Q: What does PBEsol give for LuIn3 [Pm-3m] (remark: doubtful)?
A: The avg. Fermi velocity v_F is 7.280 10⁵ m/s.

Task: estimate the MEAM (force field) result for moissanite-6H (silicon carbide) (+0.8% uniaxial strain along [0001]).
Answer: strain energy 0.995 meV per atom and uniaxial normal stress (compression negative) 3.833 GPa

Task: estimate the r2SCAN result for HfMoC [P3m1].
Answer: incompressibility 223 GPa

Q: What does PBE give for L12 AgPt3 (remark: without LO-TO splitting)?
A: The ω_max(Γ) is 195 cm-1.

Task: estimate the AM05 result for AlBN2 [P3m1] (+1.2% biaxial strain in the (10-10) plane).
Answer: strain energy 4.226 meV per atom and average in-plane stress (σ_xx + σ_yy)/2 (tensile > 0) 6.688 GPa

Task: estimate the PBE+D4 result for c-boron phosphide (at 4 GPa).
Answer: calculated energy gap 1.29 eV
As measured, BP (zincblende, F-43m) at ambient pressure has a band gap of 2.1 eV (300 K).

Task: estimate the PBEsol result for hexagonal close-packed yttrium (at 4 GPa) (remark: without LO-TO splitting).
Answer: ω_max(Γ) 162 cm-1

Q: What does MACE-MPA-0 (machine-learned potential) give for hexagonal TaVSi2 [P-6m2, No. 187]?
A: The formation enthalpy is 0.27 eV atom⁻¹.

Task: estimate the WC result for B1 barium telluride (+2% biaxial strain in the (110) plane).
Answer: hole effective mass m_h* harmonically averaged over directions 0.373 mₑ

Task: estimate the PBE+D3(BJ) result for Li4H3Cl [Pm-3m] (remark: doubtful).
Answer: hole effective mass m_h* harmonically averaged over directions 1.441 mₑ

Q: What does PBE+D3 give for cubic zinc sulphide (+1.5% uniaxial strain along [111])?
A: The strain energy is 1.844 meV per atom and the uniaxial normal stress (compression negative) is 1.894 GPa.

Q: What does r2SCAN give for tetragonal Al5RuTi2 [P4/mmm, No. 123]?
A: The mass density is 4.518 g/cm³, the ⟨d_NN⟩ is 2.717 Å, the lattice parameter a is 3.842 Å, the lattice constant c is 8.257 Å and the mean bond length between the Ti site and its 12 nearest neighbours is 2.786 Å.

Task: estimate the PBEsol on HSE06 bands with spin–orbit coupling result for WZ indium(III) phosphide.
Answer: one-third of the trace of the hole mobility tensor at room temperature 138.1 cm²/(V s) and hole mobility parallel to c at room temperature 101.2 cm²/(V s)
Measurements on InP (F-43m) find a hole mobility of 200 cm²/(V s) (300 K, handbook's upper value for pure samples). Measurements on InP (phase not stated) find a hole mobility of 150 cm²/(V s) (high-purity, undoped).

Task: estimate the mBJ result for GeSiO4 [I-4].
Answer: calculated E_g (direct) 7.701 eV

Q: What does PBEsol give for cubic Zn4Li4P3N [P-43m, No. 215] (remark: doubtful: the cell and its end members may not have kept one structure)?
A: The enthalpy of mixing ΔH_mix from the F-43m end members LiZnP and LiZnN is 66.81 meV per atom.

Task: estimate the PBEsol result for cubic cerium dioxide (-2% uniaxial strain along [111]) (remark: doubtful).
Answer: CBM effective mass 3.19 mₑ

Task: estimate the PET-OMAD-S (machine-learned potential) result for rhombohedral HfTaC2 [R-3m, No. 166].
Answer: volume 11.5 Å3/atom

Q: What does r2SCAN give for TiAgAl2 [P4/mmm]?
A: The formation enthalpy is -0.31 eV atom⁻¹.

Q: What does SCAN give for Al4N3As [R3m]?
A: The N(E) within ~0.2 eV of E_F is 0.099 states/eV per atom.

Task: estimate the PBEsol result for rhombohedral SnSi7 [R3m, No. 160].
Answer: second-order elastic constant C44 45.11 GPa, Poisson's ratio from the Hill-averaged bulk and shear moduli 0.260, empirically estimated Vickers hardness 7.060 GPa, longitudinal wave velocity of the polycrystalline aggregate 6.903 km s⁻¹, polycrystalline transverse sound velocity 3.930 km s⁻¹ and Debye temperature derived from elastic moduli 466.8 K

Task: estimate the PBEsol result for tetragonal TiZr2TaN4 [P4/mmm, No. 123] (on the lattice of HfZr2TiN4).
Answer: ⟨d_NN⟩ 2.236 Å and mean bond length between the Ta site and its 6 nearest neighbours 2.236 Å

Q: What does PBEsol give for orthorhombic Cu3Pt [Pmmm, No. 47]?
A: The volume is 12.4 Å3/atom.

Task: estimate the GW (G₀W₀@PBE) result for Ga2AlN3 [P-3m1].
Answer: calculated E_g (direct) 3.754 eV
In the lab, Ga2AlN3 (alloy, P63mc) shows a band gap of 4.09 eV (film, photoluminescence peak).

Task: estimate the r2SCAN result for hexagonal nickel trialuminide [P-6m2, No. 187] (on the lattice of AgAl3) (remark: doubtful).
Answer: N(E) within ~0.2 eV of E_F 0.532 states/eV per atom and avg. Fermi velocity v_F 6.130 10⁵ m/s

Q: What does PBEsol give for cubic cesium auride [Pm-3m, No. 221] (+1% biaxial strain in the (001) plane)?
A: The Voigt–Reuss–Hill shear modulus is 8.10 GPa, the VRH Young's modulus is 20.54 GPa, the strain energy is 0.311 meV per atom, the average in-plane stress (σ_xx + σ_yy)/2 (tensile > 0) is 0.216 GPa and the Poisson's ratio from the Hill-averaged bulk and shear moduli is 0.267.

Q: What does EAM (force field) give for hexagonal close-packed ruthenium metal (at 4.5 GPa) (remark: without LO-TO splitting)?
A: The ω_max(Γ) is 312 cm-1.

Task: estimate the PBE result for orthorhombic Ti3HfN4 [Cmmm, No. 65].
Answer: formation enthalpy -1.93 eV atom⁻¹

Q: What does PBEsol give for tetragonal TiTaC2 [P4/mmm, No. 123]?
A: The volume is 10.5 Å3/atom.

Task: estimate the GW (G₀W₀@PBE) result for trigonal AlBNP [P3m1, No. 156] (-1.5% uniaxial strain along [1-100]).
Answer: calculated E_g (direct) 2.277 eV

Task: estimate the PBEsol result for cubic PtHfSi [F-43m, No. 216] (-0.75% biaxial strain in the (111) plane).
Answer: incompressibility 181 GPa

Q: What does PET-OMat-S (machine-learned potential) give for trigonal GaInN2 [P3m1, No. 156]?
A: The lattice thermal conductivity at room temperature, averaged over x, y and z is 66.30 W/mK, the in-plane (⊥ c) lattice thermal conductivity at room temperature is 69.22 W/mK, the c-axis κ_lat at room temperature is 60.46 W/mK and the κ_l,avg (300 K, no isotope scattering) is 69.27 W/mK.

Q: What does PET-OMAD-S (machine-learned potential) give for cubic AgRb3Cl4 [Pm-3m, No. 221]?
A: The Debye temperature derived from elastic moduli is 177.2 K.